DFT results

crystal  space group  system  method  remark  result  experiment
C4H12Br4FeP  No. 216  biaxially strained by +1% in the (001) plane  TASK  -  magnetic moment per atom 0.23 Bohr magnetons per atom  -
Fe1 Nb1 O6 Ta1  No. 8  up-up-down spin configuration  PBEsol  doubtful: the gap is so narrow that the bands may be crossed or inverted  calculated bandgap energy 0.03 eV  -
C5 Mo1 Si3 Ta1  No. 156  -  r2SCAN+rVV10  doubtful: the average over energy may be far from the value at the Fermi level itself, and can even change the other way  N(E) within ~0.2 eV of E_F 0.296 states/eV per atom  -
Cu3 Ni3 V2  No. 47  [010] axis strained uniaxially by +3.6%  PBEsol  -  calculated bandgap energy 0.00 eV  -
Al3B4Sb5As2  Imm2  -  mBEEF  -  mean atomic volume 20.9 Å³ per atom  -
Cr1 Ra1 S2  No. 129  non-spin-polarized  LDA  -  calculated bandgap energy 0.00 eV  -
palladium ditelluride  No. 164  +1.5% [0001]/[1-100] shear strain  PBEsol  -  calculated bandgap energy 0.00 eV  unstrained PdTe2 (P-3m1): band gap 0 eV (a metal, no gap)
Al1 Mo4 Ti1 W2  No. 160  -  EAM (force field)  -  mean atomic volume 16.3 Å³ per atom  -
ordered InP0.25As0.25Sb0.5  No. 38  at 1 GPa  PBEsol  -  B_0 55 GPa  -
As2 Hf1 Mn2  No. 139  biaxially strained by -0.5% in the (110) plane  PET-OMat-S (machine-learned potential)  -  mean atomic volume 15.0 Å³ per atom  -
magnesium hexafluorostannate  No. 225  -  MACE-MPA-0 (machine-learned potential)  -  modulus of rigidity (Hill average) 40.85 GPa; Young's modulus E in the Hill approximation 102.9 GPa; single-crystal elastic constant C11 168.7 GPa; single-crystal elastic constant C12 22.64 GPa; single-crystal elastic constant C44 27.11 GPa; Poisson's ratio (Voigt–Reuss–Hill average) 0.260  -
Cr2Os  Fd-3m  -  r2SCAN  -  mean atomic volume 12.0 Å³ per atom  -
B2 Fe5 Si1  No. 140  -  PBEsol  -  magnetic moment per atom 1.01 Bohr magnetons per atom  net moment 1.13 μB/atom (at 5 K, from the magnetisation in 5 T, on a polycrystal)
MnIr2  C2/m  -  MACE-MPA-0 (machine-learned potential)  not the ground state  mean atomic volume 13.7 Å³ per atom  -
WNi4  I4/m  -  LDA  -  mean atomic volume 11.0 Å³ per atom  volume 11.67 Å³/atom (diffraction)
Na2UO4  Pbam  +1.5% shear strain between [010] and [100]  PET-OMat-S+D3(BJ) (machine-learned potential)  -  E_strained − E_unstrained 0.293 meV per atom; shear stress component 0.457 GPa  -
C2 Cr2 N3 Ti3  No. 160  -  MACE-MPA-0 (machine-learned potential)  -  lowest zone-center optical phonon frequency (negative if imaginary) 35.25 cm^-1  -
ErPdAs  F-43m  -  PBEsol  -  crystal density 9.312 g/cc; mean nearest-neighbour distance 2.723 angstrom; length of lattice vector a 6.288 angstrom; mean distance between the arsenic site and the 4 closest atoms 2.723 angstrom  -
Se5 Te1 Zn6  No. 164  -  PBEsol  -  mean atomic volume 19.1 Å³ per atom  -
Nb2Re2Se5Te3  P3m1  -  HSE06  doubtful: it includes the strain energy of another functional's geometry  heat of formation -0.44 eV per atom  -
ordered ZrIn0.5Al0.25Ga0.25  No. 65  biaxially strained by +2% in the (001) plane  r2SCAN+D3(BJ)  -  N(E) within ~0.4 eV of E_F 0.611 states/eV per atom; E_strained − E_unstrained 11.23 meV per atom; mean in-plane stress σ_∥ (positive = tensile) 4.209 GPa  -
Bi2 La1  No. 62  -  SevenNet-l3i5 (machine-learned potential)  -  mean atomic volume 32.3 Å³ per atom  -
ordered Ga4.5In1.5N  No. 164  -  PBEsol  -  heat of formation 0.14 eV per atom  -
Cr3 Ge2 V3  No. 155  -  LDA  -  N(E) within ~0.2 eV of E_F 0.502 states/eV per atom  -
Al2 O7 Ti2  No. 15  at 12 GPa  PBEsol  -  calculated lowest direct band-gap energy E_dir 3.143 eV  -
Ca2LaCuSe4  Cmmm  -  PET-OMAD-S (machine-learned potential)  -  mean atomic volume 24.2 Å³ per atom  -
Pt1 Se4 V1  No. 12  -  r2SCAN+rVV10  -  crystal density 7.393 g/cc; mean nearest-neighbour distance 2.513 angstrom; length of lattice vector a 12.79 angstrom; lattice constant b 3.589 angstrom; c-axis lattice parameter 6.316 angstrom; lattice parameter β (conventional cell) 119.5 degrees  -
ordered In0.5Al0.5P0.5Sb0.5  No. 156  -  BEEF-vdW  -  modulus of rigidity (Hill average) 27.64 GPa; Young's modulus E in the Hill approximation 70.23 GPa; single-crystal elastic constant C11 91.16 GPa; single-crystal elastic constant C12 35.10 GPa; single-crystal elastic constant C13 23.69 GPa; single-crystal elastic constant C33 112.0 GPa  -
Hf3TiO8  P-4m2  -  r2SCAN  -  mean atomic volume 10.7 Å³ per atom  -
Ag2 Pd1 Se1  No. 63  -  r2SCAN  -  mean atomic volume 18.6 Å³ per atom  -
Mo1 Os1 Ta2  No. 225  biaxially strained by +3% in the (111) plane  PET-OMat-S (machine-learned potential)  -  mean atomic volume 17.0 Å³ per atom  -
double perovskite Sr2AlTaO6  Fm-3m  -  mBJ  -  strong-absorption onset (α = 10 μm⁻¹) 5.713 eV; power reflection coefficient at 589 nm 10.39 %; refractive index n (λ = 589 nm) 1.951; extinction coefficient at 589 nm 0.000; refractive index n (λ = 193 nm) 2.488; extinction coefficient at 193 nm 1.526  -